Within RPBE, the (11-20) surface of RhCo (space group P-6m2) (8.0 Å film) is found to have a work function Φ of 4.23 eV.

Within PBE, a neutral Pt vacancy (site 3 of 3) in Pt3PdSi2 (space group C222) (24-atom cell) is found to have a DOS near E_F (about ±0.4 eV) of 0.346 states/eV per atom.

A neutral Al interstitial in zinc-blende AlAs (space group F-43m) (54-atom cell) was studied in PBEsol (remark: doubtful), where its net spin magnetization integrated over the cell equals 0.161 Bohr magnetons and its maximum spin magnetic moment on a single atom equals 0.003 Bohr magnetons.

Within PBE, the (11-20) face of L11 PtCo (8.1 Å thick) is found to have a work function Φ of 4.85 eV.

Si2GeC (space group P63mc, No. 186) was studied in SevenNet-0 (machine-learned potential) (remark: doubtful: it relaxed to a cell whose proportions differ from the given one's by over 8%), where its enthalpy of formation equals 0.24 eV per atom.

Within SCAN, TiSiO4 (space group P2, No. 3) is found to have a calculated energy gap of 4.51 eV.

GaP was studied in PBE, where its average volume per atom equals 20.8 A^3/atom. When it is measured, the volume is 20.24 Å³/atom (diffraction).

Within r2SCAN+D3(BJ), the (10-10) face of AlN (13.6 Å thick) is found to have a VBM depth below vacuum of 5.80 eV. In the lab, AlN (P63mc) shows an ionisation energy of 9.5 eV (air-exposed epitaxial film, unchanged after sputter and anneal, synchrotron ARUPS).

ordered HfSnS3.5Te0.5 (space group Cm, No. 8) was studied in PBE0, where its calculated maximum gap around the Fermi energy equals 1.236 eV and its calculated occupied-unoccupied gap equals 1.236 eV.

The (001) face of scheelite-type HfGeO4 (7.8 Å thick) was studied in PBE, where its electron affinity equals 4.07 eV.

Within PBE, the (11-20) surface of ilmenite-type MgSnO3 (space group R-3) (10.7 Å film) is found to have a VBM depth below vacuum of 6.74 eV.

Within PET-OMat-S (machine-learned potential), LiSbS2 (space group C2/c, No. 15) is found to have an average volume per atom of 21.6 A^3/atom.